TiAl2 (I41/amd), Mg substituting for Al (next to 8 Al and 4 Ti), 1 in 16; r2SCAN; substitution energy 0.93 eV
Cs₂SrMnBr₆ (#164), neutral vacancy on the Br sublattice, 30-atom supercell; PBEsol; net magnetic moment of the simulation cell (spin only) 14 μB; highest spin magnetic moment among all atomic sites 4.296 μB
Cu2GeSSe2 (Cmc21), (100) surface, 11.5 Å film; vdW-DF2; IP 5.16 eV
SrCaN₄ (#5), Ba substitutional on Ca, 25% Ba-doped; PBEsol; near-Fermi-level density of states (DOS, window half-width ≈ 0.4 eV) 0.454 states/eV per atom
CrRu₈ (#139); PBEsol; cell volume per atom 13.2 Å³ per atom
Ag3Cu3P2S8 (P1); BLYP; theoretical widest band gap in the vicinity of the Fermi level 1.134 eV; theoretical occupied-unoccupied gap 1.134 eV; vs measured: Ag1.5Cu1.5PS4 (alloy, Pmn21): band gap = 2.37 eV (diffuse reflectance)
kesterite Cu2ZnGeS4 (I-4), B substituting for Ge, 1 in 4; LDA; theoretical widest band gap in the vicinity of the Fermi level 0.833 eV; theoretical occupied-unoccupied gap 0.000 eV; vs measured: undoped Cu2ZnGeS4 (I-4): band gap = 2.11 eV (10 K, optical transmission)
Mn2CoGe (F-43m), Pd substituting for Ge, 1 in 8; PBEsol (remark: doubtful); substitution energy 1.34 eV
SrTiF6 (Fm-3m), (001) surface, 12.8 Å film; HISS; theoretical minimum direct energy gap 7.911 eV
TaNb₃C₂N₂ (112̄0) (#187), film thickness 4.5 Å; PBEsol; surface energy per unit area 3.24 J m-2
CuPtNi₂Al₄ (#12); HSE06; near-Fermi-level density of states (DOS, window half-width ≈ 0.4 eV) 0.263 states/eV per atom
Ta₃TiC₂Sn₂ (112̄0) (#156), film thickness 4.8 Å; PBEsol; vacuum work function 4.05 eV